Computed values

[r2SCAN] GaInP2 (Cmmm), at p = 6 GPa: lowest Γ-point phonon frequency excluding acoustic modes (imaginary reported as negative) = -31.54 1/cm, orientationally averaged electronic relative permittivity ε_r,∞ = 8.664, zero-frequency electronic refractive index (directional average) = 2.943
[EAM (force field)] Au2Pd3Zr (Cmmm), +2% (001) biaxial strain: lowest Γ-point phonon frequency excluding acoustic modes (imaginary reported as negative) = 65.95 1/cm
[PET-OMAD-S (machine-learned potential)] CdZn2S3 (P3m1), +2.4% biaxial strain in the (11-20) plane: volume per atom = 21.6 Å3/atom
[PBEsol] HfZn2Zr3 (P4mm): E_form = -0.18 eV atom⁻¹
[PBEsol] Ga5P4As (I-4): lowest Γ-point phonon frequency excluding acoustic modes (imaginary reported as negative) = 102.7 1/cm, orientationally averaged electronic relative permittivity ε_r,∞ = 11.14, Tr(κ_L)/3 at 300 K = 45.56 W/(m K), lattice thermal conductivity κ_⊥ (normal to c) at 300 K = 45.63 W/(m K), c-axis phonon thermal conductivity κ_ph at T = 300 K = 45.42 W/(m K), mean κ_lat of the monoisotopic crystal at T = 300 K = 47.46 W/(m K)
[rMS-RPBEl] Hf5Ta2 (I4/mmm): volume per atom = 20.9 Å3/atom
[PBEsol] Ag4S4Ti (I-42m): elastic modulus C33 = 55.75 GPa, elastic modulus C44 = 7.57 GPa, ν_H = 0.381, polycrystalline longitudinal sound velocity = 3.779 km/s
[LDA] Cs3InO6Tl2 (C2/m): calculated minimum direct energy gap = 1.365 eV
[LDA] thallium hexafluoroantimonate (R-3): volume per atom = 14.6 Å3/atom
[r2SCAN+D3(BJ)-ATM] Ca3GeO8Sr3 (C2/m): calculated E_gap = 2.42 eV
[r2SCAN+SOC] AgPdY2 (P4/mmm), +2% (110) biaxial strain (remark: doubtful): ⟨v_F⟩ = 5.136 10⁵ m/s, energy difference ΔE with respect to the unstrained lattice = 6.043 meV/atom
[PBEsol+DMFT] C2Mo2SiTi (P63/mmc): maximum long-time d-shell magnetic moment in the paramagnetic phase = 0.093 μ_B, largest instantaneous d-shell magnetic moment = 1.734 μ_B, quasiparticle mass enhancement = 1.089
[PBEsol] Ge7Sn3 (R3m): E_form = 0.07 eV atom⁻¹
[MACE-MPA-0 (machine-learned potential)] Cu2O4Si (I-42d): bulk modulus B_0 = 115 GPa
[PBE0] CKNO (R3m): calculated E_gap = 6.54 eV
[r2SCAN0] 1T-HfSe2 (P-3m1): calculated E_gap = 2.07 eV; vs experiment: band gap 1.1 eV
[HSE06] Ta2VCN2 (Cm): density of electronic states g(E) within roughly 0.2 eV on either side of the Fermi level = 0.460 states/eV per atom
[r2SCAN+SOC] Al2InP2Sb (P3m1): density of electronic states g(E) within roughly 0.2 eV on either side of the Fermi level = 0.087 states/eV per atom
[BLYP] Ag2O4SiZn (I-42m): volume per atom = 13.8 Å3/atom; vs experiment: Ag2O4SiZn (Pc): volume 12.98 Å³/atom (diffraction)
[r2SCAN] AsGa4PSb2 (Pmm2) (remark: without LO-TO splitting): highest phonon wavenumber at q = 0 (without LO–TO splitting) = 328 1/cm
[LDA] Mg2FeH6 (Fm-3m), at 10 GPa (remark: doubtful): hole conductivity effective mass (directional harmonic mean) = 7.045 m₀
[PBEsol] RuTa4TiW4 (P-1): bulk modulus B_0 = 252 GPa
[r2SCAN] HfGeO4 (I41/a), -1.2% biaxial strain in the (001) plane: volume per atom = 10.2 Å3/atom; vs experiment: unstrained HfGeO4 (I41/a): volume 10.34 Å³/atom (diffraction)
[HSE06] GaN2Sc (Amm2): volume per atom = 10.4 Å3/atom